Calculated properties

MoTe2 in P21/m, at 0.5 GPa by optPBE-vdW → electronic density of states near the Fermi level (within about 0.4 eV) 0.375 states/eV per atom
Ga4P3As in I-42m by GGA-PBEsol → median of the energy distribution of optical transitions 4.216 eV
Rb2SnCl4 in C2/m by BEEF-vdW → mean atomic volume 34.3 Å3/atom
MgMnO3 in Cmcm by GGA-PBEsol (remark: not the ground state) → maximum site-projected spin moment 2.509 Bohr magnetons; vs experimental value: MgMnO3 (R-3): ordered moment 2.527 μB (for Mn, 3 K, powder neutron diffraction)
MnIn2SnO6 in R3, +3% biaxial strain in the (10-10) plane by TPSS → electronic density of states near the Fermi level (within about 0.2 eV) 0.182 states/eV per atom, spin polarization near EF 95.69 %, maximum site-projected spin moment 4.429 Bohr magnetons
TaW5Mo in Fmm2, -4.5% biaxial strain in the (001) plane by GGA-PBEsol → calculated E_gap 0.00 eV
Gd2CuO4 in I4/mmm, at 8 GPa by GGA-PBEsol → volume change -4.643 %
Cr2PdTe6 in P-31m, at 4 GPa by PBEsol+SOC → electronic density of states near the Fermi level (within about 0.2 eV) 0.428 states/eV per atom, maximum site-projected spin moment 2.561 Bohr magnetons, magnitude of the largest atomic orbital magnetic moment 0.013 Bohr magnetons